Calculated properties

According to LAK, Sn3Ge2Si (P3m1) has a density of states within about 0.4 eV of the Fermi level of 0.096 states/eV per atom.
According to PET-OMat-S (machine-learned potential), MgO6Ti2Zn (R3, No. 146) has a volume of 11 Å³/atom.
According to PBE, a neutral Mg vacancy in MgZnO2 (P-4m2) (64-atom cell) has a net spin moment of the cell of 2 μB and a largest spin moment on one atom of 0.276 μB.
At the PET-MAD-S 1.6 (machine-learned potential) level, a neutral silicon vacancy in Al2Ba3Si2 (Immm, No. 71) (35-atom supercell, referenced to the pure elements) shows a defect formation energy of 2.2 eV.
At the LDA level, a SSe2Zn3(1 0 0) slab (Cmc21, No. 36) (17.6 Å thick) shows an ionization energy of 6.0 eV.
According to vdW-DF-cx, a neutral lead-on-sulfur antisite (next to 3 Pb) in Pb6S3Se5Zn2 (Pm, No. 6) (cell size N_atoms = 32) (remark: doubtful: the moment doesn't fit the electron count, so bands are partly filled on this k-mesh) has a net spin moment of the cell of 1.682 μB and a largest spin moment on one atom of 0.554 μB.
At the r2SCAN level, a 2D form of MoSe3Te3W2 shows a highest zone-centre vibration of the computed cell of 307.8 cm⁻¹.
According to PBE, a neutral indium vacancy (site 1 of 2) in Al5In2P7 (Cm, No. 8) (cell size N_atoms = 42) has a mean outward shift of the defect site's first shell of neighbours of -0.286 Å and a largest shift of a host atom of 0.424 Å.
According to PBE, wurtzite CuCl (P63mc) has an energy of formation of -0.4 eV/atom. When CuCl (nantokite, F-43m) is measured, the formation enthalpy is -0.711 eV/atom (298 K).
At the PET-OMat-S (machine-learned potential) level, a B32 LiZn(1 1 1) slab (7.0 Å thick) shows a surface energy of 0.8 J/m2.
At the optB88-vdW level, a sheet of BN (P-6m2) (1 layer) shows an ionization energy of 6.0 eV.
At the r2SCAN level, a neutral nitrogen-on-carbon antisite in CNNbTi (P4/mmm, No. 123) (cell size N_atoms = 32) shows a density of states within about 0.4 eV of the Fermi level of 0.376 states/eV per atom.
According to PET-OMat-S (machine-learned potential), NbRu9Ta2 (Cmmm, No. 65) has an energy of formation of -0.2 eV/atom.
According to r2SCAN, an ordered In0.8Al0.2P(11-20) slab (R3m, No. 160) (8.3 Å thick) has an electron affinity of 3.9 eV.
At the PBE level, a neutral silicon-on-selenium antisite in a sheet of CHgSeSi (+1.5% in-plane biaxial strain, 36-atom supercell) shows a height between the outermost atoms of 3.512 Å, a mean outward shift of the defect site's first shell of neighbours of -0.205 Å and a largest shift of a host atom of 0.234 Å.
According to MACE-MPA-0+D3(BJ) (machine-learned potential), GeO8SiSn2 (Imm2, No. 44) (remark: doubtful: the cell and its end members may not have kept one structure) has an energy of mixing from SnGeO4 and SnSiO4 in the I41md structure of 1.693 meV/atom.
According to HSE06, an ordered Sn0.25Si0.75(11-20) slab (P3m1, No. 156) (hydrogen-terminated film, 8.0 Å thick) has a theoretical smallest direct gap of 2.556 eV.
At the PW91 level, the (001) surface of rutile SnO2 (P42/mnm) (4.8 Å film) (remark: doubtful: it includes the strain energy of another functional's geometry) shows a surface energy of 1.9 J/m2.
According to LDA, an IrRu(1 1 0) slab (P4/mmm, No. 123) (5.7 Å thick) has a density of states within about 0.2 eV of the Fermi level of 1.423 states/eV per atom.
According to LDA, Be2TeSe (Cm) has a mean distance from Se to its 4 nearest neighbours of 2.231 Å and a mean distance from Te to its 4 nearest neighbours of 2.394 Å.
At the PBEsol level, an As4GaIn4P(0 1 0) slab (Imm2, No. 44) (6.3 Å thick) shows an ionization energy of 4.9 eV.
At the PBE0@PBE level, an ordered Ga0.75Al0.25N(11-20) slab (P3m1, No. 156) (7.9 Å thick) shows an electron affinity of 3.1 eV.
According to PBE, Mn3CuC (R-3m) has a density of states within about 0.4 eV of the Fermi level of 0.885 states/eV per atom, a spin polarisation near the Fermi level of -7.44 % and a largest spin moment on one atom of 2.146 μB.
According to LDA, a 2D form of CdCl2 (cadmium(II) chloride) (R-3m, No. 166) (thickness of 2 layers) has an electron affinity of 4.2 eV.
According to SevenNet-0 (machine-learned potential), an ordered CoGe0.5Si0.5(0 0 1) slab (P21, No. 4) (4.5 Å thick) has a surface energy of 1.5 J/m2.
At the RPBE level, neutral interstitial lithium in ordered Si0.75Ge0.25O2 (C2, No. 5) (cell size N_atoms = 24) shows a net spin moment of the cell of 1 μB and a largest spin moment on one atom of 0.216 μB.
According to PBE, the (001) surface of MgTe (Fm-3m) (17.9 Å film) has an ionization energy of 4.9 eV.
At the HSE06@PBE level, Al4PAs3 (Cm) shows a theoretical widest gap near the Fermi level of 2.016 eV and a theoretical gap between filled and empty levels of 2.016 eV.
At the PBE+rVV10L level, a neutral barium vacancy in Ba2HfO6Zr (P4/mmm, No. 123) (cell size N_atoms = 30) (remark: doubtful) shows a net spin moment of the cell of 0.495 μB and a largest spin moment on one atom of 0.049 μB.
According to HSE03, Zn substituting for Li in LiAg3I4 (P-43m) (1 in 4) has a theoretical widest gap near the Fermi level of 2.102 eV, a theoretical gap between filled and empty levels of 0.000 eV and a largest spin moment on one atom of 0.210 μB.
At the rev-vdW-DF2 level, a 2D form of Bi4GeSnTe8 (C2/m, No. 12) (thickness of 2 layers) shows a hole mass (harmonic mean over directions) of 0.313 m_e.
According to LDA, the (110) surface of B2 NiAl (Pm-3m) (10.0 Å film) has a work function of 5.0 eV. When it is measured, the work function is 4.81 eV (CsCl structure (B2), (110) face, photoemission low-energy cutoff).